First-principles data

Q: What does TM give for PdPt₇ [Fm3̄m, cubic] (+2.25% (001) biaxial strain)?
A: The volume is 15 Å3/atom.

Task: estimate the DFT-PBEsol result for NbAg₃O₄ [I4̄2m, tetragonal].
Answer: ΔH_f -1.1 eV per atom

Q: What does PET-OMat-S (machine-learned potential) give for MoTa₅Si₂ [P4̄m2, tetragonal]?
A: The G_Hill is 94.56 GPa, the modulus of elasticity (Hill average) is 244.9 GPa, the c11 is 329.5 GPa, the c12 is 135.6 GPa, the c13 is 128.8 GPa and the c33 is 348.4 GPa.

Task: estimate the DFT-PBEsol result for Ga₂AgSc₂ [P4/mbm, tetragonal].
Answer: electronic DOS in a window of about ±0.2 eV centered on the Fermi energy 0.632 states/eV per atom, G_Hill 56.01 GPa, modulus of elasticity (Hill average) 139.7 GPa, c11 164.6 GPa, c12 52.34 GPa and c13 69.92 GPa

Task: estimate the PBEsol+U result for a sheet of NpSO5.
Answer: net magnetic moment μ 0.1 μB per atom

Q: What does HISS give for LaNd2SnO [P4/mmm] (+2% biaxial strain in the (001) plane, other dimensions held) (remark: doubtful: the cells may be in different spin or electronic states, so their differences needn't come from the stated change)?
A: The net magnetic moment μ is 1.5 μB per atom.

Task: estimate the DFT (LDA) result for Y₅Ge₃ [P6₃/mcm, hexagonal] (at 6 GPa).
Answer: volume 22 Å3/atom

Task: estimate the PBEsol+SOC result for C₆H₁₈Cr₂N₁₂ [R3̄, rhombohedral] (at 2 GPa).
Answer: theoretical energy band gap 1.4 eV

Q: What does TPSSh give for Pb₂HgMgAs₄ [I4̄, tetragonal]?
A: The theoretical energy band gap is 0.0 eV.

Task: estimate the rVV10 result for GaAl₅In₂Te₄S₄ [Cm, monoclinic] (+2.4% (100) biaxial strain).
Answer: volume 29 Å3/atom

Task: estimate the HISS result for PbSn₃Se₂Te₂ [Fmm2, orthorhombic].
Answer: volume 31 Å3/atom

Q: What does PET-MAD-S 1.6 (machine-learned potential) give for Pb₅In₇ [Pmm2, orthorhombic] (+1.5% (001) biaxial strain) (remark: doubtful: it relaxed to a cell whose proportions differ from the given one's by over 8%)?
A: The strain energy per atom is 0.771 meV/atom and the direction-averaged in-plane stress σ_ip (positive for tension) is 0.314 GPa.

Q: What does DFT-PBEsol give for Zr₂CaBaO₆ [Amm2, orthorhombic] (using the BaCaTi₂O₆ cell parameters) (remark: doubtful)?
A: The harmonic average of the effective mass of holes over crystal directions is 0.723 m₀.

Task: estimate the r²SCAN+D3(BJ) result for Zr₂WNbS₈ [P3m1, trigonal].
Answer: ΔH_f -1.3 eV per atom

Q: What does mBEEF give for In2Al2PAs3 [Cmmm] (at 4 GPa)?
A: The electronic DOS in a window of about ±0.2 eV centered on the Fermi energy is 0.416 states/eV per atom.

Q: What does DFT-r2SCAN give for TiAgCu₃Te₄ [I222, orthorhombic] (-0.8% (001) biaxial strain)?
A: The longest Ti bond length in the first coordination shell is 3.092 angstrom and the out-of-plane strain normal to (001) is 0.834 %.

Q: What does PET-MAD-S 1.6 (machine-learned potential) give for SnZr₂ [P6₃/mmc, hexagonal]?
A: The volume is 22 Å3/atom.

Task: estimate the DFT-PBEsol result for Ga₂Mg [I4/mmm, tetragonal].
Answer: compression modulus 54 GPa

Q: What does GAM give for CoLaBa₂O₆ [Fm3̄m, cubic] (-1% (001) biaxial strain)?
A: The theoretical energy band gap is 0.0 eV.

Q: What does DFT-HSE06 give for gurimite (V₂Ba₃O₈)?
A: The theoretical E_g (direct) is 5.511 eV and the median energy of optical excitations is 9.378 eV.
In the lab, it shows a band gap of 3.8 eV (powder, diffuse reflectance).

Q: What does DFT-r2SCAN give for Y₂La₄Ge₃Se₃ [P1̄, triclinic]?
A: The ΔH_f is -1.6 eV per atom.

Q: What does DFT-PBEsol give for Al₄NiCo₂Ru [P4/mmm, tetragonal] (+2.4% biaxial (100) strain at constant perpendicular cell length)?
A: The nearest-neighbor distance averaged over all atoms is 2.533 angstrom, the shortest Al–neighbor distance in the first coordination shell is 2.533 angstrom and the longest Al bond length in the first coordination shell is 2.535 angstrom.

Q: What does DFT-HSE06 give for Mo₃V₂Ta [I4/mmm, tetragonal] (using the TaNb₂Mo₃ cell parameters)?
A: The electronic DOS in a window of about ±0.4 eV centered on the Fermi energy is 0.795 states/eV per atom.

Task: estimate the PET-MAD-S 1.6 (machine-learned potential) result for BiAg₂LiSe₄ [I4̄, tetragonal].
Answer: G_Hill 6.66 GPa, modulus of elasticity (Hill average) 18.79 GPa, c11 40.69 GPa, c12 37.33 GPa, c13 31.37 GPa and c33 39.15 GPa

Q: What does SOGGA give for HfN [P6̄2m, hexagonal] (-3% (0001) biaxial strain)?
A: The volume is 12 Å3/atom.
Experiment gives unstrained HfN (Fm-3m) a volume of 11.53 Å³/atom (diffraction).

Task: estimate the SevenNet-0+D3(BJ) (machine-learned potential) result for C26H16Se2 [P2/c] (remark: doubtful: it relaxed to a cell whose proportions differ from the given one's by over 8%).
Answer: lowest optical phonon frequency at Γ (imaginary shown as negative) 25.60 cm^-1

Q: What does DFT-PBEsol give for InCu₂Sm₂ [Cmmm, orthorhombic]?
A: The net magnetic moment μ is 2.4 μB per atom.

Task: estimate the HSEsol result for Pt₃Fe [I4/mmm, tetragonal].
Answer: electronic DOS in a window of about ±0.2 eV centered on the Fermi energy 0.583 states/eV per atom, near-E_F spin polarization -31.06 % and maximum atom-resolved spin moment 3.698 μB
In the lab, Pt3Fe (Pm-3m) shows an ordered moment of 3.3 μB (for Fe, neutron diffraction).

Task: estimate the r²SCAN+D3(BJ)-ATM result for Ti₄Se₆TeS [P1, triclinic] (using the Mo₄Se₆TeS cell parameters).
Answer: theoretical energy band gap 0.0 eV

Task: estimate the LAK result for AgC2N3 [Pnma].
Answer: harmonic average of the effective mass of holes over crystal directions 1.223 m₀

Task: estimate the r²SCAN+D4+SOC result for Kr [Fm-3m].
Answer: volume 47 Å3/atom

Task: estimate the PET-OMat-S (machine-learned potential) result for HgEu [Pm3̄m, cubic].
Answer: volume 30 Å3/atom
In experiments on it, the volume is 29.21 Å³/atom (diffraction).